TiIrZn2 (F-43m), (110) surface, 6.5 Å film / HISS+SOC / theoretical band gap 0.00 eV
CdSnAs2 (Fdd2) / GGA-PBEsol / theoretical band gap 0.00 eV [expt.: CdSnAs2 (chalcopyrite, I-42d): band gap = 0.26 eV]
Co2Cu2Al (I4/mmm), (101) facet, t_film = 8.2 Å / HISS / theoretical band gap 0.00 eV
ordered SnS1.6Se0.4 (C2/m), 2D slab, 2 monolayers / HSE12+SOC / theoretical band gap 2.01 eV [expt.: bulk SnS1.6Se0.4 (alloy, P-3m1): optical gap = 1.9 eV (300 K, piezoreflectance)]
K5H3F2 (C2/m), (110) facet, t_film = 14.6 Å / vdW-DF2 / theoretical band gap 2.23 eV
CaAgTeF (P4/nmm) / r²SCAN / theoretical band gap 1.83 eV
Ga3As2N (Cmc21) / HSE / theoretical band gap 1.57 eV
Zr2MoWSi2 (C2/m) / DFT-LDA / theoretical band gap 0.00 eV
PrMnSi (P4/nmm) / HSE / theoretical band gap 0.00 eV
CsKO (C2/m), (001) facet, t_film = 20.3 Å / r²SCAN / theoretical band gap 0.92 eV
Cu2Ge3O8 (C2/m), (110) facet, t_film = 9.7 Å / HISS (remark: not the ground state) / theoretical band gap 4.33 eV
SrTiSb2 (R-3m), (11-20) surface, 4.1 Å film / HSE / theoretical band gap 1.30 eV
MoPt4 (I4/m), (100) facet, t_film = 9.3 Å / HISS / theoretical band gap 0.00 eV
Ir3Si, (101) slab, roughly 11 Å in thickness, outermost Ir sites occupied by Pt / r²SCAN / theoretical band gap 0.00 eV
SrNi2Ga2, (001) slab, slab thickness of about 9 Å, indexed in the ordered cell, Ni atoms nearest the surface replaced with Pt / r²SCAN / theoretical band gap 0.00 eV
Ti3Zn2N (P4_132), (001) facet, t_film = 6.8 Å / HISS / theoretical band gap 0.00 eV